crystal & space group & method & atomic volume [A^3/atom] & experiment \\
\hline
BaMg2Ga2N4 & P4/m & DFT (r2SCAN) & 13.4 & - \\
Sr2Co2O5 & Pm & r2SCAN+U & 13.6 & Sr2Co2O5 (Ima2): volume 13.36 Å³/atom (diffraction) \\
WIr$_2$ & Cmcm & DFT (r2SCAN) & 14.6 & - \\
Pb$_2$ThTiO$_6$ & P4mm & r2SCANh & 15.8 & - \\
NiTeO4 & P21212 & r2SCAN+U & 10.8 & - \\
La$_2$Au$_3$Sb & Pmm2 & DFT (r2SCAN) & 25.8 & - \\
K$_2$CoI$_3$F & Cm & r2SCAN+U & 41.0 & - \\
Ba$_4$HgCdP$_4$ & Cm & r2SCAN+rVV10 & 30.2 & - \\
Na$_2$Ni$_3$O$_6$ & C2/m & DFT (r2SCAN) & 10.3 & - \\
NaLaTe2 & R-3m & DFT (PBE) & 35.2 & - \\
LaMgIO$_6$ & P$\bar{3}$1c & DFT (PBE) & 13.9 & - \\
CoF4 & C2/c & r2SCAN+U & 12.0 & - \\
Ag$_3$CuF$_6$ & P2$_1$/c & DFT (r2SCAN) & 13.4 & - \\
Bi$_2$O$_3$ & P$\bar{3}$m1 & DFT (r2SCAN) & 15.3 & Bi2O3 (P-421c): volume 16.88 Å³/atom (diffraction) \\
NiSn2 & Pa-3 & DFT (PBE) & 21.4 & - \\
Ti3Mo2Al3 & Pn-3m & DFT (PBE) & 15.8 & - \\
CsCoCl$_4$ & P$\bar{1}$ & r2SCAN+rVV10 & 25.3 & - \\
LuCd$_2$TaO$_6$ & R3 & r2SCANh & 12.8 & - \\
Si$_6$O$_{11}$Cl$_2$ & Fmm2 & DFT (PBE) & 19.3 & - \\
TiCo$_3$B$_2$ & R$\bar{3}$m & DFT (PBE) & 9.6 & - \\
Mg$_2$HgF$_6$ & Pbcn & DFT (r2SCAN) & 12.2 & - \\
Cs$_2$NaCuSe$_6$ & C2 & r2SCAN+rVV10 & 30.8 & - \\
Ca$_5$Mn$_4$O$_{10}$ & P$\bar{1}$ & r2SCAN+U & 13.0 & - \\
MgTiNi2Sb2 & R3m & DFT (r2SCAN) & 17.6 & - \\
NaB$_5$C & P4mm & DFT (PBE) & 9.7 & - \\
ZrV$_2$N$_2$ & P$\bar{4}$2$_1$m & DFT (PBE) & 11.3 & - \\
CsNaMn$_2$As$_2$ & P4/nmm & r2SCAN+rVV10 & 24.7 & - \\
RbFe$_2$OCl$_5$ & P$\bar{1}$ & r2SCAN+U & 29.0 & - \\
ZnCo$_3$S$_4$ & I$\bar{4}$2m & DFT (r2SCAN) & 18.4 & - \\
Li2MoBr6 & R-3 & r2SCAN+U+rVV10 & 25.5 & - \\
RbCdCl$_3$ & P4/mmm & r2SCAN+rVV10 & 26.5 & RbCdCl3 (Pnma): volume 26.90 Å³/atom (diffraction) \\
PbThO$_3$ & P4/nmm & DFT (r2SCAN) & 17.3 & - \\